DFT results

- La2FeAlO6 in P4/mmm: PET-OMat-S (machine-learned potential) isotropic shear modulus μ (Hill approximation) 108.9 GPa, VRH Young's modulus 254.3 GPa, elastic stiffness constant C11 253.7 GPa, elastic stiffness constant C12 65.04 GPa, elastic stiffness constant C13 60.50 GPa, elastic stiffness constant C33 270.3 GPa
- HfZr2CN2 in P3m1: MACE-MPA-0 (machine-learned potential) isotropic shear modulus μ (Hill approximation) 162.2 GPa, VRH Young's modulus 402.6 GPa, elastic stiffness constant C11 472.5 GPa, elastic stiffness constant C12 149.2 GPa, elastic stiffness constant C13 163.9 GPa, elastic stiffness constant C33 436.9 GPa
- CdHgTe2 in P3m1: PW91 isotropic shear modulus μ (Hill approximation) 10.61 GPa, VRH Young's modulus 29.01 GPa, elastic stiffness constant C11 53.22 GPa, elastic stiffness constant C12 31.09 GPa, elastic stiffness constant C13 25.11 GPa, elastic stiffness constant C33 59.49 GPa
- NaLiS2 in P3m1, ordering with P3m1 symmetry, 75% of pairs unlike: MACE-MPA-0 (machine-learned potential) isotropic shear modulus μ (Hill approximation) 10.69 GPa, VRH Young's modulus 28.23 GPa, elastic stiffness constant C11 45.26 GPa, elastic stiffness constant C12 24.21 GPa, elastic stiffness constant C13 9.78 GPa, elastic stiffness constant C33 56.97 GPa
- AgVS2 in C2/m: MACE-MPA-0 (machine-learned potential) isotropic shear modulus μ (Hill approximation) 31.70 GPa, VRH Young's modulus 80.32 GPa, highest zone-center phonon frequency of the computed cell 366.5 cm^-1, Poisson's ratio (Voigt–Reuss–Hill average) 0.267, longitudinal sound velocity vl (polycrystalline) 4.336 km/s, polycrystalline shear wave velocity 2.445 km/s
- SnGe2SiO8 in Immm: rigid-ion Morse (force field) isotropic shear modulus μ (Hill approximation) 140.4 GPa, VRH Young's modulus 359.0 GPa, highest zone-center phonon frequency of the computed cell 967.8 cm^-1, total-energy difference E − E(ordered Cmmm) -0.599 meV/atom
- 1T-HfSe2 in P-3m1: PBE+D3(BJ) isotropic shear modulus μ (Hill approximation) 27.06 GPa, VRH Young's modulus 65.17 GPa, elastic stiffness constant C11 120.1 GPa, elastic stiffness constant C12 23.51 GPa, elastic stiffness constant C13 8.90 GPa
- BaCaSi4 in P-3m1: PET-OMat-S (machine-learned potential) isotropic shear modulus μ (Hill approximation) 33.67 GPa, VRH Young's modulus 83.32 GPa, elastic stiffness constant C11 111.8 GPa, elastic stiffness constant C12 43.10 GPa, elastic stiffness constant C13 29.63 GPa, elastic stiffness constant C33 67.32 GPa
- FeCoNi2 in Pmm2: MACE-MPA-0 (machine-learned potential) isotropic shear modulus μ (Hill approximation) 93.94 GPa, VRH Young's modulus 242.7 GPa
- Ba2WReO6 in Fm-3m: CHGNet 0.3.0 (machine-learned potential) isotropic shear modulus μ (Hill approximation) 15.13 GPa, VRH Young's modulus 43.82 GPa, elastic stiffness constant C11 145.3 GPa, elastic stiffness constant C12 136.2 GPa, elastic stiffness constant C44 31.74 GPa, Poisson's ratio (Voigt–Reuss–Hill average) 0.448
- C in Fd-3m: GFN1-xTB (tight binding) isotropic shear modulus μ (Hill approximation) 508.3 GPa, VRH Young's modulus 1156 GPa, energy relative to the R-3m phase -214.0 meV/atom, Poisson's ratio (Voigt–Reuss–Hill average) 0.137, Vickers hardness HV from an empirical formula 76.75 GPa; vs experiment: shear modulus 535 GPa (diamond, Voigt-Reuss-Hill average), Young's modulus 1000 GPa (diamond, type IIa), Poisson's ratio 0.0704 (cubic, 298 K), Vickers hardness 10000 kgf/mm² (diamond, natural)
- Fe2Pt2PdNi in Cm: EAM (force field) isotropic shear modulus μ (Hill approximation) 53.50 GPa, VRH Young's modulus 147.5 GPa
- Rh in Fm-3m: CHGNet 0.3.0 (machine-learned potential) isotropic shear modulus μ (Hill approximation) 55.71 GPa, VRH Young's modulus 154.4 GPa, elastic stiffness constant C11 271.8 GPa, elastic stiffness constant C12 202.9 GPa, elastic stiffness constant C44 76.85 GPa, Poisson's ratio (Voigt–Reuss–Hill average) 0.386; vs experiment: shear modulus 153 GPa, Young's modulus 386 GPa (fcc), C11 413 GPa (single crystal), C12 194 GPa (single crystal), C44 184.1 GPa (single crystal, 300 K), Poisson's ratio 0.27
- CdMgSSe in Pmm2: r2SCAN+rVV10 isotropic shear modulus μ (Hill approximation) 16.83 GPa, VRH Young's modulus 45.98 GPa, Poisson's ratio (Voigt–Reuss–Hill average) 0.366, longitudinal sound velocity vl (polycrystalline) 4.437 km/s, polycrystalline shear wave velocity 2.039 km/s
- AuLiZn2 in Fm-3m: PET-OMAD-S (machine-learned potential) isotropic shear modulus μ (Hill approximation) 21.58 GPa, VRH Young's modulus 59.94 GPa, elastic stiffness constant C11 92.60 GPa, elastic stiffness constant C12 88.72 GPa, elastic stiffness constant C44 62.91 GPa, Poisson's ratio (Voigt–Reuss–Hill average) 0.389
- h-MgO in P63/mmc: PBE+D3(BJ) isotropic shear modulus μ (Hill approximation) 62.01 GPa, VRH Young's modulus 160.7 GPa, total energy with respect to the NaCl-type structure 81.69 meV/atom; vs experiment: MgO (Fm-3m): Young's modulus 310 GPa (ceramic, typical value); MgO (periclase (rocksalt), Fm-3m): shear modulus 130.2 GPa (298 K, adiabatic)